crystal & space group & system & theory & remark & result & measured \\
\hline
CoRuY2 & P4/mmm, No. 123 & substitutional iron on the ruthenium site (Fe(Ru)), 1 in 8 & r2SCAN meta-GGA & doubtful: the run may have ended in a false, metastable or unconverged electronic or spin state & unit cell dimension a 4.803 Å; c-axis length 3.396 Å; average distance from the impurity site to the 8 nearest atoms 2.974 Å; change in cell volume per atom 2.871 % & - \\
Sc2LaMg9 & C2/m, No. 12 & substitutional titanium on the scandium site (Ti(Sc)), 1 in 6 & r2SCAN+D3(BJ) & - & DOS near E_F (about ±0.4 eV) 0.738 states/eV per atom; spin polarization around the Fermi energy 7.06 %; net spin magnetization integrated over the cell 4.374 μB; maximum atom-resolved spin moment 1.997 μB & - \\
(110) Al2SrBa surface & Cmcm, No. 63 & 8.8 Å film & DFT-LDA & - & DOS near E_F (about ±0.2 eV) 1.065 states/eV per atom & - \\
gamma-Si3N4 & Fd-3m & Nb substituting for Si (6-fold site), 4.17% Nb & sX-LDA & doubtful & calculated largest E_g near the Fermi energy 1.996 eV & undoped Si3N4 (cubic spinel, Fd-3m): band gap = 4.8 eV (powder, soft X-ray absorption and emission spectroscopy) \\
Al4Pt3IrCa2 & C222, No. 21 & substitutional tin on the aluminum site (Sn(Al)) (site 1 of 3), 1 in 12 & MACE-MPA-0 (machine-learned potential) & - & energy of substitution 0.8 eV & - \\
La5InSe4 & I4/m & - & r2SCAN+SOC & - & DOS near E_F (about ±0.2 eV) 0.452 states/eV per atom & - \\
Al2CuAgSe4 & I-42m, No. 121 & - & PET-OMat-S (machine-learned potential) & - & ΔH_f -0.6 eV/atom & - \\
RhMo2V3 & P4/mmm, No. 123 & - & MACE-MPA-0 (machine-learned potential) & - & cell volume per atom 14 Å^3/atom & - \\
Sn3Ru8Ti4Ge & Pm-3m, No. 221 & - & GGA-PBEsol & - & calculated electronic band gap 0.0 eV & - \\
AuRhV3 & I4mm, No. 107 & - & optB86b-vdW & - & DOS near E_F (about ±0.4 eV) 0.912 states/eV per atom & - \\
(110) SnCuRhTi surface & F-43m, No. 216 & 4.4 Å film & PET-OMat-S (machine-learned potential) & - & surface energy σ 1.2 J/m2 & - \\
(110) SnGaIrCa surface & Cmc21, No. 36 & 11.8 Å film & r2SCAN+SOC & - & WF 4.5 eV & - \\
barium hexafluoroiridate(IV) & R-3m, No. 166 & substitutional lanthanum on the barium site (La(Ba)), 1 in 8 & PET-OMat-S (machine-learned potential) & - & energy of substitution -1.5 eV & - \\
Ca4LaY3Te7S & Cm & far pair & mBEEF & - & DOS near E_F (about ±0.4 eV) 0.436 states/eV per atom & - \\
(010) rubidium ozonide surface & P21/c, No. 14 & 14.1 Å film & r2SCAN meta-GGA & - & WF 4.2 eV & - \\
ZnPt14V & P4/mmm, No. 123 & substitutional gold on the platinum site (Au(Pt)) (site 1 of 5), 1 in 28 & HSE06 hybrid DFT & doubtful: it includes the strain energy of another functional's geometry & energy of substitution 0.0 eV & - \\
Pt6VTi & P4/mmm, No. 123 & substitutional copper on the platinum site (Cu(Pt)) (next to 8 Pt and 4 V), 1 in 24 & r2SCAN meta-GGA & - & DOS near E_F (about ±0.4 eV) 0.613 states/eV per atom; spin polarization around the Fermi energy 49.27 %; net spin magnetization integrated over the cell 6.492 μB; maximum atom-resolved spin moment 1.814 μB & - \\
(11-20) CuBa surface & R-3m, No. 166 & 8.7 Å film & SG4 & - & WF 2.4 eV & CuBa (P63/mmc): work function = 2.5 eV \\
PtSi4P4 & P1, No. 1 & substitutional boron on the silicon site (B(Si)) (site 4 of 4), 1 in 16 & HSE06 hybrid DFT & - & calculated largest E_g near the Fermi energy 0.357 eV; calculated energy of the lowest unoccupied state relative to the highest occupied state 0.000 eV & - \\
(311) tungsten surface & Pm-3n, No. 223 & 3.6 Å film & HSE06 hybrid DFT & doubtful: it includes the strain energy of another functional's geometry & surface energy σ 3.7 J/m2 & W (Im-3m): mean surface energy = 2.8 J/m² (crystal-vapor) \\
scheelite-type barium molybdate & - & substitutional cobalt on the molybdenum site (Co(Mo)), 1 in 4 & DSH & - & net spin magnetization integrated over the cell 3 μB & - \\
BaAu2SiSe4 & I222 & Sn substituting for Si, 1 in 4 & HSE06 hybrid DFT & - & energy of substitution 0.4 eV & - \\
(110) Heusler AlCo2Nb surface & Fm-3m, No. 225 & 6.3 Å film & GGA-PBEsol & - & surface energy σ 2.3 J/m2 & - \\
cadmium telluride & - & substitutional molybdenum on the cadmium site (Mo(Cd)), 1 in 16 & vdW-DF-C09 & doubtful: it includes the strain energy of another functional's geometry & energy of substitution 3.7 eV & - \\
BiCsSTe & R3m, No. 160 & - & GGA-PBEsol & doubtful & hole effective mass (harmonic mean over directions) 0.616 m0 & - \\
Al2Ru & I4/mmm, No. 139 & substitutional palladium on the aluminum site (Pd(Al)), 1 in 18 & r2SCAN meta-GGA & - & unit cell dimension a 3.085 Å; c-axis length 8.718 Å; average distance from the impurity site to the 14 nearest atoms 2.825 Å; change in cell volume per atom 0.880 % & - \\
VNbS5 & P21/m, No. 11 & freestanding sheet, 1 layer & vdW-DF2 & - & WF 5.2 eV & - \\
Ti4NbC4 & I4/m & B substituting for C, 1 in 16 & r2SCAN+D3(BJ) & - & DOS near E_F (about ±0.4 eV) 0.360 states/eV per atom & - \\
Rb5CuO2Te & P4/mmm & - & GW (G0W0@r2SCAN) & - & threshold energy for strong absorption (10 per micrometer) 3.804 eV; R(589 nm) 9.130 %; n(589 nm) 1.866; imaginary part of the refractive index at 589 nm 0.000; n(193 nm) 1.751; imaginary part of the refractive index at 193 nm 1.150 & - \\
vanadium dioxide & I41/amd, No. 141 & - & PBEsol+DMFT & - & maximum long-time d-shell magnetic moment in the paramagnetic phase 0.808 μB; largest instantaneous d-electron local moment 1.581 μB; ratio of the quasiparticle effective mass to the band mass 2.413 & - \\
scheelite scandium vanadate & - & - & r2SCAN+D3(BJ)-ATM & - & cell volume per atom 10 Å^3/atom & ScVO4 (I41/amd): volume = 11.79 Å³/atom (296 K, diffraction) \\
(100) K4H3F surface & I4/mmm, No. 139 & 11.0 Å film & HSE06 hybrid DFT & - & calculated minimum direct band gap 3.954 eV & - \\